Simulation summary

Q: What does r2SCAN give for IrErSi3 (space group I4mm)?
A: The mean atomic volume is 17.0 Å^3/atom.

Task: estimate the r2SCAN result for CdCa4Ba (space group P4/mmm) (+3% biaxial strain in the (001) plane, other dimensions held).
Answer: lowest Γ-point phonon frequency excluding acoustic modes (imaginary reported as negative) 37.78 1/cm

Task: estimate the PBEsol result for Ga2RuCa (space group P4/mmm).
Answer: bulk modulus B 95 GPa

Q: What does PBEsol give for ZrTaSi4 (space group Cm) (remark: without LO-TO splitting)?
A: The highest-frequency Γ mode without LO–TO splitting is 386 1/cm.

Q: What does r2SCAN+D3(BJ) give for SnCl4 (space group P-43m) (remark: doubtful: two programs disagree under rev-vdW-DF2)?
A: The mean atomic volume is 29.9 Å^3/atom.

Q: What does r2SCAN give for alpha-cristobalite GeO2 (space group P41212) (-1% biaxial strain in the (100) plane)?
A: The lowest Γ-point phonon frequency excluding acoustic modes (imaginary reported as negative) is 72.33 1/cm, the orientationally averaged electronic relative permittivity εr,∞ is 2.805 and the orientationally averaged refractive index in the long-wavelength limit is 1.675.
Experiment gives unstrained GeO2 (P42/mnm) an electronic permittivity of 4.4 (along c). Experiment gives unstrained GeO2 (amorphous) a refractive index of 1.6 (glass).

Q: What does SG4 give for Pt3W2MoNb6 (space group Immm)?
A: The mean atomic volume is 16.4 Å^3/atom.

Q: What does vdW-DF2 give for SnNI (space group P4/nmm)?
A: The D(E) averaged from about 0.2 eV below to about 0.2 eV above EF is 0.878 states/eV per atom.

Task: estimate the PBEsol result for In2RuHf3 (space group P4/mmm) (remark: without LO-TO splitting).
Answer: highest-frequency Γ mode without LO–TO splitting 167 1/cm

Task: estimate the HSE06+BSE result for Ag2SnGeCl6 (space group R3).
Answer: EB of the lowest-lying direct exciton 0.999 eV, lowest bright exciton energy 3.698 eV and 589 nm refractive index with excitonic contributions included 2.095

Task: estimate the PBEsol result for ordered Sc0.25Ga0.5Al0.25N (space group P3m1).
Answer: lowest Γ-point phonon frequency excluding acoustic modes (imaginary reported as negative) 92.49 1/cm, orientationally averaged electronic relative permittivity εr,∞ 5.933, orientationally averaged refractive index in the long-wavelength limit 2.436 and birefringence (ne − no) 0.002

Task: estimate the r2SCAN result for GaCd2CuTe4 (space group I-42m).
Answer: formation energy per atom -0.43 eV per atom

Q: What does PBEsol give for As2CuO4 (space group P4/ncc) (remark: not the ground state)?
A: The bulk modulus B is 70 GPa.

Q: What does vdW-DF3-opt1 give for YTlTe2 (space group R3m)?
A: The harmonic average of the effective mass of holes over crystal directions is 0.218 m₀, the Voigt–Reuss–Hill shear modulus is 18.56 GPa, the polycrystalline Young's modulus (Hill) is 47.43 GPa, the C11 is 55.35 GPa and the C12 is 22.05 GPa.

Task: estimate the r2SCAN result for MgTiZn (space group P4/nmm).
Answer: mean atomic volume 17.5 Å^3/atom

Q: What does HSE06 give for ZnCuIr2 (space group P4mm)?
A: The bulk modulus B is 197 GPa.

Task: estimate the PBEsol result for Cs2H2FI3 (space group Fmm2).
Answer: formation energy per atom -1.30 eV per atom

Task: estimate the revPBE0 result for ordered ZnS0.25Se0.25Te0.5 (space group I-42m).
Answer: C44 35.31 GPa, highest Γ-point phonon frequency of the simulation cell 265.9 1/cm, VRH Poisson's ratio 0.285, aggregate compressional wave velocity VP 4.187 km/s, polycrystalline transverse sound velocity 2.294 km/s and θD from the mean sound velocity 258.5 K

Task: estimate the HSE06 result for ordered Y3Al0.5Ga0.5Se2 (space group C2/m) (+1.5% biaxial strain in the (001) plane).
Answer: D(E) averaged from about 0.4 eV below to about 0.4 eV above EF 0.196 states/eV per atom, strain energy Es 3.814 meV per atom and average of the two in-plane principal stresses (tension taken as positive) 1.622 GPa

Q: What does SevenNet-0 (machine-learned potential) give for Sn2Pb3S2Se3 (space group R3m)?
A: The formation energy per atom is -0.50 eV per atom.

Q: What does PET-OMat-S (machine-learned potential) give for CuCdZn5Se7 (space group R3m)?
A: The Voigt–Reuss–Hill shear modulus is 22.48 GPa, the polycrystalline Young's modulus (Hill) is 59.20 GPa, the C11 is 87.16 GPa, the C12 is 38.69 GPa, the C13 is 33.06 GPa and the C33 is 101.5 GPa.

Task: estimate the vdW-DF-C09 result for PbGe2 (space group I41/amd) (on the lattice of SnGe2).
Answer: calculated bandgap energy 0.00 eV

Q: What does HSE06 give for ordered ScAl0.5Ga0.5WO6 (space group P-3)?
A: The theoretical density is 6.514 g/cm3, the mean NN distance is 1.934 Å, the a-axis lattice constant is 5.068 Å, the lattice parameter c is 8.552 Å, the mean separation ⟨d⟩ between aluminum and its 6 closest neighbors is 1.960 Å and the mean separation ⟨d⟩ between gallium and its 6 closest neighbors is 2.034 Å.

Task: estimate the r2SCAN result for MoNb3 (space group Fm-3m).
Answer: mean atomic volume 17.3 Å^3/atom